With HSE, we obtain for Cs$_{2}$SiCl$_{5}$Br in I4mm a computed lowest direct band-gap energy E$_{dir}$ of 4.133 eV.
Calculations on Rb$_{2}$PbI$_{4}$ in C2/m with r2SCAN+SOC yield a computed lowest direct band-gap energy E$_{dir}$ of 2.281 eV.
Calculations on Zn4SSe3 in P3m1 with HLE16 yield a computed lowest direct band-gap energy E$_{dir}$ of 2.751 eV.
Calculations on cubic trihafnium tetranitride with QSGW yield a computed lowest direct band-gap energy E$_{dir}$ of 2.051 eV. Experimentally, Hf3N4 (I-43d) has a band gap of 1.8 eV (at an unstated temperature, by x-ray absorption and emission).
Calculations on BeZnSe$_{2}$ in Pmc2$_{1}$ with TASK yield a computed lowest direct band-gap energy E$_{dir}$ of 3.965 eV.
With mBJ, we obtain for SrZrRhAl in F-43m a computed lowest direct band-gap energy E$_{dir}$ of 0.775 eV.
With HISS, we obtain for InScAl6N8 in P3m1 a computed lowest direct band-gap energy E$_{dir}$ of 3.259 eV.
With evGW0@r2SCAN, we obtain for CsYIn2I4Br2 in P1 (-1% uniaxial strain along [001]) a computed lowest direct band-gap energy E$_{dir}$ of 4.220 eV.